Br2 Cl3 Cs6 F1 (C2/m) | r2SCAN+rVV10 | volume: 40.6 Å3/atom
Ge1 Ni2 Ti5 (I4/mcm) | DFT-r2SCAN | volume: 15.1 Å3/atom
Ba2 Bi1 Pa1 S6 (C2/m) | r2SCAN+rVV10 | volume: 28.2 Å3/atom
Ag1 Cs2 F12 Fe3 (P-1) | r2SCAN+U | volume: 16.5 Å3/atom
Au1 Sc2 Se1 (Cmcm) | DFT-r2SCAN | volume: 20.5 Å3/atom
Ce1 Cl2 La1 O2 (P4mm) | r2SCAN+U | volume: 19.4 Å3/atom
C6H18N16O6 (P-1) | r2SCAN+rVV10 | volume: 8.4 Å3/atom
Ca1 La4 O13 Si3 (P6_3) | DFT-r2SCAN | volume: 13.7 Å3/atom
C14 Laves phase HoTc2 | DFT-r2SCAN | volume: 18.1 Å3/atom
O8 P2 Yb1 Zn2 (P-1) | DFT-r2SCAN | volume: 12.8 Å3/atom
Cl1 Cr1 Gd8 Te13 (Cmc2_1) | r2SCAN+rVV10 | volume: 28.9 Å3/atom [experimental value: volume 28.62 Å³/atom (153 K, diffraction)]
I2 S3 Tl8 (C2/m) | r2SCAN+rVV10 | volume: 35.0 Å3/atom
NdMn2O5 (Pbam) | r2SCAN+U | volume: 11.6 Å3/atom [experimental value: volume 11.40 Å³/atom (293 K, diffraction)]
Ge2 Mn2 Sm1 (I4/mmm) | DFT-r2SCAN | volume: 18.6 Å3/atom
NaFeCl5 (C2/c) | r2SCAN+U+rVV10 | volume: 23.3 Å3/atom
Hf3Co2 (Immm) | DFT-r2SCAN | volume: 17.0 Å3/atom
Ge1 Hf1 Na2 Te4 (P2/m) | r2SCAN+rVV10 | volume: 28.5 Å3/atom
Ir3 Rb2 S6 (C2/m) | DFT-r2SCAN | volume: 22.8 Å3/atom
La2Co4Ge3Sb (P4mm) | DFT-r2SCAN | volume: 18.2 Å3/atom
RhSBr (F-43m) | DFT-r2SCAN | volume: 22.9 Å3/atom
Ce2 Pu1 S6 Tl3 (C2/m) | r2SCAN+rVV10 | volume: 27.7 Å3/atom
Al6 Ir1 Pd5 (Immm) | DFT-r2SCAN | volume: 14.1 Å3/atom
Cl8 La2 Rb1 (Cmmm) | r2SCAN+rVV10 | volume: 29.4 Å3/atom
Al2 Cu1 S4 (P-42m) | DFT-r2SCAN | volume: 20.2 Å3/atom